Computed values

ordered In0.25Al0.75N (P3m1), -0.5% biaxial strain in the (0001) plane
functional: DFT-PBEsol
out-of-plane strain ε⊥ for the (0001) orientation: 0.291 %

Co4MgO5 (I-4)
functional: DFT-PBEsol
theoretical density: 5.162 g/cc
average nearest-neighbor distance: 1.911 Å
a: 6.989 Å
length of lattice vector c: 4.479 Å
average Co-site bond length (4 nearest neighbors): 1.943 Å

Lu2InGaO6 (P-6m2)
functional: MACE-MPA-0+D3(BJ) (machine-learned potential)
C44: 84.49 GPa
Poisson's ratio (Voigt–Reuss–Hill average): 0.322
speed of sound (longitudinal, polycrystalline): 5.556 km/s
aggregate shear-wave velocity VS: 2.849 km/s
elastic Debye temperature θD: 405.7 K

Si-XII, -1% biaxial strain in the (0001) plane
functional: SevenNet-0 (machine-learned potential)
volume: 18.1 Å³/atom
experimental value: unstrained Si (Fd-3m): volume = 20.02 Å³/atom (298 K, diffraction)